Calculated properties

V2AlC MAX phase (P63/mmc)
functional: HISS
D(E) averaged from about 0.2 eV below to about 0.2 eV above EF: 0.378 states/eV per atom

MnTeF (P3m1, trigonal), in the unit cell of MnSeF
functional: LDA
D(E) averaged from about 0.2 eV below to about 0.2 eV above EF: 0.388 states/eV per atom
average electron speed at the Fermi level: 4.629 10⁵ m/s
spin polarization ratio near the Fermi energy: 44.37 %
largest atomic spin magnetic moment: 3.630 μB

Pt₂Cu₃ (R3̄m, rhombohedral), biaxial ε∥ = +2.4%, (0001) plane
functional: r2SCAN+D3(BJ)
D(E) averaged from about 0.2 eV below to about 0.2 eV above EF: 0.377 states/eV per atom
energy relative to the unstrained structure: 16.15 meV per atom
half-trace of the in-plane stress tensor (compression negative): 7.827 GPa

ScTiS (P4/nmm, tetragonal)
functional: r²SCAN
D(E) averaged from about 0.2 eV below to about 0.2 eV above EF: 0.515 states/eV per atom
spin polarization ratio near the Fermi energy: -36.57 %
largest atomic spin magnetic moment: 0.632 μB
polarization-averaged intraband plasma energy: 2.345 eV
ab-plane unscreened plasma frequency: 2.598 eV
Drude plasma energy ħω_p along the c axis: 1.734 eV

Ta₆CN₂ (P312, trigonal)
functional: BEEF-vdW
D(E) averaged from about 0.2 eV below to about 0.2 eV above EF: 0.309 states/eV per atom

ZrZn (Pnma, orthorhombic)
functional: HSE12s
D(E) averaged from about 0.2 eV below to about 0.2 eV above EF: 0.442 states/eV per atom

TaAg2Al3 (P4mm)
functional: AM05+SOC
D(E) averaged from about 0.2 eV below to about 0.2 eV above EF: 0.442 states/eV per atom

C54 TiSi₂ (Fddd, orthorhombic), [001] axis strained uniaxially by +2.4%
functional: HSE06
D(E) averaged from about 0.2 eV below to about 0.2 eV above EF: 0.305 states/eV per atom

NbRh₂Al₃ (P4/mmm, tetragonal), biaxial ε∥ = +1%, (001) plane
functional: r2SCAN+rVV10
D(E) averaged from about 0.2 eV below to about 0.2 eV above EF: 0.376 states/eV per atom
energy relative to the unstrained structure: 2.571 meV per atom
half-trace of the in-plane stress tensor (compression negative): 2.856 GPa

Ni2CuAl5 (Pm)
functional: HSE06
D(E) averaged from about 0.2 eV below to about 0.2 eV above EF: 0.283 states/eV per atom

InSnBi (F4̄3m, cubic)
functional: MS2
D(E) averaged from about 0.2 eV below to about 0.2 eV above EF: 0.409 states/eV per atom
average electron speed at the Fermi level: 7.338 10⁵ m/s

Co₃PdMn₄ (Im3̄m, cubic), in the unit cell of Co₃NiMn₄
functional: PBEsol
D(E) averaged from about 0.2 eV below to about 0.2 eV above EF: 0.806 states/eV per atom
spin polarization ratio near the Fermi energy: 59.73 %
largest atomic spin magnetic moment: 2.985 μB

hcp Ni (P6₃/mmc, hexagonal), strained +3% in shear between [11̄00] and [112̄0]
functional: MGGAC
D(E) averaged from about 0.2 eV below to about 0.2 eV above EF: 1.022 states/eV per atom
average electron speed at the Fermi level: 3.651 10⁵ m/s
spin polarization ratio near the Fermi energy: -73.04 %
largest atomic spin magnetic moment: 0.715 μB
experimental value: unstrained Ni (Fm-3m): ordered moment = 0.62 μB (for Ni, neutron scattering)

TiSnPtSe₆ (P3m1, trigonal)
functional: LDA
D(E) averaged from about 0.2 eV below to about 0.2 eV above EF: 0.225 states/eV per atom

Ta₂Pd (I4/mcm, tetragonal)
functional: MS-PBEl
D(E) averaged from about 0.2 eV below to about 0.2 eV above EF: 0.907 states/eV per atom
ΔE (vs. P4/nmm phase): 140.7 meV per atom

YCo₂Si₂ (I4/mmm, tetragonal)
functional: PBEsol
D(E) averaged from about 0.2 eV below to about 0.2 eV above EF: 0.560 states/eV per atom